DFT results

YCoP2 (space group I-4m2)
functional: PBEsol
remark: without LO-TO splitting
ω_max(Γ): 415 cm⁻¹

Ti2ZrN3 (space group P4/mmm, no. 123)
functional: PBEsol
remark: without LO-TO splitting
ω_max(Γ): 611 cm⁻¹

3C-SiC (space group F-43m, no. 216)
functional: GFN1-xTB (tight binding)
remark: without LO-TO splitting
ω_max(Γ): 687 cm⁻¹
lab value: highest zone-centre phonon 797.5 cm⁻¹ (3C (zinc blende), 292 K, FTIR reflectance)

Cs2AgAlCl6 (space group Fm-3m)
functional: r2SCAN
remark: without LO-TO splitting
ω_max(Γ): 308 cm⁻¹

CuPt2Ag (space group Pmmm, no. 47)
functional: SevenNet-0 (machine-learned potential)
remark: without LO-TO splitting
ω_max(Γ): 189 cm⁻¹

delta-WN (space group P-6m2, no. 187), [0001]–[1-100] shear strain: +1.5%
functional: r2SCAN
remark: without LO-TO splitting
ω_max(Γ): 494 cm⁻¹

Pd5Cd (space group Cmmm)
functional: PBEsol
remark: without LO-TO splitting
ω_max(Γ): 213 cm⁻¹

AuGeP2 (space group I-42d, no. 122)
functional: MACE-MPA-0 (machine-learned potential)
remark: without LO-TO splitting
ω_max(Γ): 262 cm⁻¹

MnP-type NiGe, ε_biax = -2% in the (001) plane
functional: MACE-MPA-0 (machine-learned potential)
remark: without LO-TO splitting
ω_max(Γ): 266 cm⁻¹

InPdLaSr (space group F-43m, no. 216)
functional: PET-MAD-S 1.6 (machine-learned potential)
remark: without LO-TO splitting
ω_max(Γ): 131 cm⁻¹

WIr2Ni (space group I4/mmm)
functional: SevenNet-0 (machine-learned potential)
remark: without LO-TO splitting
ω_max(Γ): 144 cm⁻¹

AlLa2Mg (space group Fm-3m, no. 225), keeping the MgY2Al lattice
functional: r2SCAN
remark: without LO-TO splitting
ω_max(Γ): 246 cm⁻¹

GaRu3 (space group Fm-3m, no. 225), keeping the Fe3Ga lattice
functional: LDA
remark: without LO-TO splitting
ω_max(Γ): 341 cm⁻¹

HfFe5 (space group F-43m), at 7.5 GPa
functional: HSE06
remark: without LO-TO splitting
ω_max(Γ): 419 cm⁻¹

AlNiCrTi (space group F-43m, no. 216), +2.4% strain along [001], no Poisson relaxation
functional: HSE06
remark: without LO-TO splitting
ω_max(Γ): 308 cm⁻¹

BeO (space group P42/mnm), +2% uniaxial strain along [110]
functional: HSE06
remark: without LO-TO splitting
ω_max(Γ): 996 cm⁻¹
lab value: unstrained BeO (bromellite, P63mc): highest zone-centre phonon 1097 cm⁻¹ (Raman)

Zn3MgSe3Te (space group Amm2, no. 38)
functional: PBEsol
remark: without LO-TO splitting
ω_max(Γ): 284 cm⁻¹

C3Si7 (space group I-4m2, no. 119)
functional: HSE06
remark: without LO-TO splitting
ω_max(Γ): 823 cm⁻¹

MgZn5Te6 (space group P3m1), +1.6% biaxial strain in the (10-10) plane, other dimensions held
functional: r2SCAN
remark: without LO-TO splitting
ω_max(Γ): 275 cm⁻¹

HfRb2Cl2I4 (space group C2/m, no. 12), +0.5% [100] uniaxial strain
functional: PBEsol
remark: without LO-TO splitting
ω_max(Γ): 290 cm⁻¹

PtSn3S6Se2 (space group P3m1, no. 156), -1.2% [11-20] uniaxial strain
functional: PET-OMat-S+D3(BJ) (machine-learned potential)
remark: without LO-TO splitting
ω_max(Γ): 352 cm⁻¹

AlWO4 (space group Cmmm, no. 65), (010) biaxial strain, ε∥ = +3.6%, ε⊥ = 0
functional: HSE06
remark: without LO-TO splitting
ω_max(Γ): 811 cm⁻¹

AuAg3CsRbP2 (space group Cm, no. 8)
functional: r2SCAN
remark: without LO-TO splitting
ω_max(Γ): 416 cm⁻¹

Al9Nb2Ti (space group Fmmm, no. 69)
functional: PBEsol
remark: without LO-TO splitting
ω_max(Γ): 381 cm⁻¹